DFT results

* Ni4PdCoFe2 (P4/mmm), (1+1) SL: EAM (force field) V/N 11.7 Å3/atom
* Cu2Cs2SSe (Amm2): PET-MAD-S 1.6 (machine-learned potential) ΔHf -0.89 eV atom⁻¹
* ZnRu2Nb (P4/mmm): r2SCAN ΔHf -0.32 eV atom⁻¹
* rock salt indium monoarsenide (Fm-3m): MACE-MPA-0 (machine-learned potential) V/N 23.4 Å3/atom; vs measured: InAs (F-43m): volume 27.79 Å³/atom (diffraction)
* Pd5Fe (Cmmm): PET-OMat-S (machine-learned potential) Debye temperature ΘD from the average sound velocity 314.2 K
* TaNi2Al (Fm-3m): r2SCAN ν_VRH 0.360, isotropic aggregate VP 5.358 km/s, transverse sound velocity vt of the polycrystalline aggregate 2.502 km/s, Debye temperature ΘD from the average sound velocity 356.1 K; vs measured: Debye temperature 299 K (Heusler)
* CuSrBaO3 (Pmmm), (1+1) SL: r2SCAN crystal density 5.880 g/cm^3, avg. NN distance rNN 2.171 angstrom, length of lattice vector a 3.668 angstrom, length of lattice vector b 4.031 angstrom, unit-cell parameter c 12.86 angstrom, average distance between Ba and its 7 nearest neighbours 2.689 angstrom
* Cu2YLiP2 (P-3m1): r2SCAN V/N 15.0 Å3/atom
* Ir4PdV (C2/m): r2SCAN density of states within about 0.4 eV of the Fermi energy 0.997 states/eV per atom
* InBiTe2 (R-3m): N12 elastic stiffness constant C44 31.04 GPa, ν_VRH 0.225, isotropic aggregate VP 2.790 km/s, transverse sound velocity vt of the polycrystalline aggregate 1.662 km/s, Debye temperature ΘD from the average sound velocity 170.3 K
* Al2Ag2La (I4/mmm): PET-OMat-S (machine-learned potential) V/N 21.7 Å3/atom
* GeSe2 (I-42d): r2SCAN V/N 28.1 Å3/atom